Computed values

In the lab, TiO2 (anatase, I41/amd) shows a band gap of 3.15 eV. TM predicts that titania [P-3m1] has a calculated energy gap of 2.66 eV. PBEsol+D3(BJ) gives the magnesium cadmium lead oxide MgCd3Pb2O8 [R-3m] a calculated energy gap of 0.00 eV. AM05 gives BaWF6 [R-3m] (remark: doubtful: a missing or small moment may come from starting with too little spin, or none) a calculated energy gap of 0.00 eV. MS-B86bl predicts that potassium hexafluoroarsenate(V) [R-3] (on the lattice of KPF6) has a calculated energy gap of 5.56 eV. TASK predicts that NaHf2N3 [P-3m1] has a calculated energy gap of 2.89 eV. DFT-PBEsol gives SrAlAgSn2 [I-4m2] a calculated energy gap of 0.00 eV. HSE12s gives L10 FePt [P4/mmm] (+2% uniaxial strain along [100]) a calculated energy gap of 0.00 eV. DFT-PBEsol gives SiGeO4 [Pnc2] a calculated energy gap of 3.31 eV. As measured, MgBi2O6 (P42/mnm) has an optical gap of 1.61 eV (diffuse reflectance). HISS+SOC gives the magnesium bismuth oxide MgBi2O6 [C2/m] a calculated energy gap of 2.62 eV. hybrid DFT (HSE06) predicts that double perovskite Ba2ScNbO6 [Fm-3m] has a calculated energy gap of 4.28 eV. As measured, Ga3P2Sb (alloy, F-43m) has a band gap of 1.7 eV (film, spectroscopic ellipsometry). DFT (r2SCAN) predicts that Ga3P2Sb [I-4m2] has a calculated energy gap of 0.81 eV. r2SCAN+rVV10 predicts that HfZrPt2Se4Te4 [C2/m] has a calculated energy gap of 0.00 eV. As measured, unstrained Sr2SnO4 (Cmce) has an optical gap of 4.6 eV (roughly, at an unstated temperature, by optical absorption). hybrid DFT (HSE06) gives distrontium stannate [P21/m] (on the lattice of Sr2GeO4) a calculated energy gap of 4.44 eV. DFT (r2SCAN) predicts that Al5P4Sb [Imm2] has a calculated energy gap of 0.84 eV. optB88-vdW predicts that InBr2Cl [P1] has a calculated energy gap of 2.42 eV. DFT-PBEsol predicts that the rubidium scandium selenide RbScSe2 [R-3m] has a calculated energy gap of 1.26 eV.